Simulation summary

Q: What does HSE06 give for NaAlPb2O6 (space group No. 146)?
A: The calculated Eg (direct) is 1.877 eV, the arithmetic mean of the Voigt and Reuss shear moduli is 67.69 GPa, the Hill-averaged Young's modulus is 172.7 GPa, the elastic modulus C11 is 238.3 GPa, the elastic modulus C12 is 108.5 GPa and the elastic modulus C13 is 68.68 GPa.

Task: estimate the HSE06 result for Y3AgZn2 (space group No. 123).
Answer: lowest Γ-point phonon frequency excluding acoustic modes (imaginary reported as negative) 75.10 1/cm

Q: What does r2SCAN give for ordered Si0.5Ge0.5 (space group No. 4) (-3% uniaxial strain along [100], other dimensions held)?
A: The E_strained − E_unstrained is 11.46 meV atom⁻¹ and the tension-positive uniaxial stress is -6.413 GPa.

Q: What does HSE06 give for BSiSbN4 (space group R3)?
A: The density ρ is 3.553 g/cm^3, the mean nearest-neighbor separation is 1.552 Å, the a is 4.837 Å, the cell parameter along the c axis is 15.00 Å and the mean distance between the antimony site and the 4 closest atoms is 1.950 Å.

Q: What does PBEsol give for KBiO2 (space group No. 15)?
A: The volume per atom is 18.8 Å³ per atom.
In experiments on KBiO2 (C2/c), the volume is 18.92 Å³/atom (diffraction).

Task: estimate the HSE06 result for V2MoAu (space group No. 123).
Answer: N(E) within ~0.2 eV of EF 0.824 states/eV per atom, mean Fermi velocity ⟨vF⟩ 3.364 10⁵ m/s, arithmetic mean of the Voigt and Reuss shear moduli 57.65 GPa, Hill-averaged Young's modulus 158.8 GPa, elastic modulus C11 326.9 GPa and elastic modulus C12 174.5 GPa

Q: What does PBEsol give for CaAgGaAl2 (space group No. 107)?
A: The volume per atom is 19.6 Å³ per atom.

Task: estimate the MS0 result for antiperovskite Sr3SnO.
Answer: volume per atom 27.6 Å³ per atom

Q: What does M06-SX give for HfTiNbAu (space group No. 99)?
A: The N(E) within ~0.2 eV of EF is 0.600 states/eV per atom and the mean Fermi velocity ⟨vF⟩ is 6.366 10⁵ m/s.

Q: What does PBEsol give for ScPt2Zn (space group No. 139)?
A: The volume per atom is 15.3 Å³ per atom.

Q: What does MVS give for Ga5As2Sb3 (space group R-3m)?
A: The N(E) within ~0.2 eV of EF is 0.421 states/eV per atom.

Task: estimate the HSE06 result for YScCO (space group No. 186).
Answer: formation energy from the elements -1.96 eV per atom

Q: What does SCAN+rVV10 give for ScPSe3 (space group No. 11) (remark: doubtful: it includes the strain energy of another functional's geometry)?
A: The formation energy from the elements is -0.86 eV per atom.

Q: What does PBEsol+DMFT give for BaV2O6 (space group No. 12)?
A: The largest local d moment surviving at long times in the paramagnet is 0.000 μ_B and the highest instantaneous on-site magnetic moment of the d electrons is 1.468 μ_B.

Q: What does SevenNet-0 (machine-learned potential) give for NaRhF6 (space group No. 148) (-0.8% biaxial strain in the (0001) plane) (remark: doubtful: it relaxed to a cell whose proportions differ from the given one's by over 8%)?
A: The volume per atom is 15.7 Å³ per atom.

Q: What does PBEsol give for AuAgCl6 (space group No. 148) (-1% biaxial strain in the (0001) plane) (remark: without LO-TO splitting)?
A: The highest optical phonon frequency at Γ is 308 1/cm.

Q: What does HSE06+D3 give for BiSeBr (space group No. 11) (+2.25% shear strain between [010] and [100])?
A: The mean nearest-neighbor separation is 2.888 Å, the shortest Br–neighbor distance in the first coordination shell is 3.059 Å and the d_max from Br to its first coordination shell is 3.102 Å.

Task: estimate the PET-OMat-S+D3(BJ) (machine-learned potential) result for TaMnCoAl (space group No. 216).
Answer: volume per atom 12.7 Å³ per atom

Q: What does r2SCAN give for delta-HfN (+1% biaxial strain in the (111) plane)?
A: The in-plane ρλ product is 6.679 10⁻¹⁶ Ω m², the ρλ along the c-axis is 6.885 10⁻¹⁶ Ω m², the E_strained − E_unstrained is 3.563 meV atom⁻¹ and the mean in-plane stress (negative in compression) is 4.777 GPa.

Task: estimate the HSE06 result for Au2Sc2SeS3 (space group No. 8).
Answer: calculated bandgap energy 2.26 eV

Task: estimate the SevenNet-0 (machine-learned potential) result for Zr3FeRh2 (space group No. 123) (remark: doubtful: it relaxed to a cell whose proportions differ from the given one's by over 8%).
Answer: formation energy from the elements -0.60 eV per atom

Task: estimate the r2SCAN result for MgSc2B6 (space group P6/mmm).
Answer: a 5.405 Å, cell parameter along the c axis 3.518 Å, density ρ 3.341 g/cm^3 and mean nearest-neighbor separation 2.029 Å

Q: What does PET-OMat-S (machine-learned potential) give for Cd2Hg2ZnS5 (space group No. 119) (remark: without LO-TO splitting)?
A: The highest optical phonon frequency at Γ is 276 1/cm.

Task: estimate the MS1 result for PdAgC2 (space group No. 194).
Answer: formation energy from the elements 1.70 eV per atom

Task: estimate the LDA result for Pt2AgAu (space group P2/m).
Answer: N(E) within ~0.2 eV of EF 0.489 states/eV per atom, mean Fermi velocity ⟨vF⟩ 6.250 10⁵ m/s, arithmetic mean of the Voigt and Reuss shear moduli 64.41 GPa, Hill-averaged Young's modulus 176.8 GPa, ν (Hill average) 0.372 and aggregate compressional wave velocity VP 4.111 km/s

Task: estimate the r2SCAN result for Sc2Zr2Ag (space group I4/mmm).
Answer: a 3.226 Å, cell parameter along the c axis 21.25 Å, density ρ 5.711 g/cm^3 and mean nearest-neighbor separation 3.070 Å

Q: What does HISS give for RbBrF2 (space group R-3m)?
A: The lowest Γ-point phonon frequency excluding acoustic modes (imaginary reported as negative) is 69.87 1/cm.

Q: What does r2SCAN give for YPd6Al (space group P4/mmm)?
A: The formation energy from the elements is -0.75 eV per atom.

Q: What does PBEsol give for SrAl4O7 (space group No. 15) (+2% uniaxial strain along [010])?
A: The E_strained − E_unstrained is 2.535 meV atom⁻¹ and the tension-positive uniaxial stress is 3.152 GPa.

Task: estimate the r2SCAN+D3(BJ) result for NbS2Cl2 (space group No. 12) (on the lattice of NbSe2Cl2) (remark: without LO-TO splitting).
Answer: highest optical phonon frequency at Γ 596 1/cm

Task: estimate the EAM (force field) result for TiCu2Al (space group Fm-3m) (-3% uniaxial strain along [110]).
Answer: volume per atom 14.7 Å³ per atom
Measurements on unstrained TiCu2Al (Fm-3m) find a volume of 13.66 Å³/atom (diffraction).

Task: estimate the MACE-MPA-0 (machine-learned potential) result for TiTa2W3 (space group No. 10).
Answer: formation energy from the elements -0.05 eV per atom